Calculated properties

Within HSE, cubic perovskite SrFeO3 (Pm-3m) (+2% biaxial strain in the (111) plane, other dimensions held) is found to have a theoretical energy gap of 0.00 eV. As measured, SrFeO3 (Pm-3m) has a band gap of 0.0 eV (film, ellipsometry).
tetragonal BaTiO3 (under +1.8% shear between [100] and [001]) was studied in HSE, where its theoretical energy gap equals 3.56 eV. Experiment gives BaTiO3 (P4mm) a band gap of 3.3 eV (n-type).